Computed values

formula	symmetry	case	method	atomic volume [Å3/atom]	lab value
zinc-blende aluminum nitride	-	-	r2SCAN	10	AlN (P63mc): volume 10.43 Å³/atom (diffraction)
B3Cr5	I4/mcm, tetragonal	-	r²SCAN-L	9	volume 9.18 Å³/atom (diffraction)
AuSbTe2	Amm2	-	r2SCAN	27	-
Ag5Li3	P4/mmm, tetragonal	+1% biaxial strain in the (110) plane	PET-MAD-S 1.6 (machine-learned potential)	18	-
Zr2Zn3Al3	Pmmm	+1.5% biaxial strain in the (100) plane	r2SCAN	17	-
CdGe3O6Zn2	Cmm2, orthorhombic	-	rev-vdW-DF2	15	-
Mg3LuTe4	Cmmm	-	PET-OMat-S (machine-learned potential)	28	-
ordered HfRu2Sn0.25Ge0.75	Pm-3m, cubic	-	PET-OMat-S (machine-learned potential)	16	-
niobium dioxide (NbO2)	Fm-3m, cubic	-	PBEsol	10	NbO2 (I41/a): volume 11.71 Å³/atom (diffraction)
ordered Mg0.75Cd0.25F2	Cmmm, orthorhombic	+3% biaxial strain in the (100) plane	PET-OMat-S (machine-learned potential)	13	-
Mg2O8SrV2	R3m, rhombohedral	-	r2SCAN	12	-
ilmenite-type nickel(II) titanate	-	at 4 GPa	SevenNet-0 (machine-learned potential)	10	NiTiO3 (R-3) at ambient pressure: volume 10.11 Å³/atom (diffraction)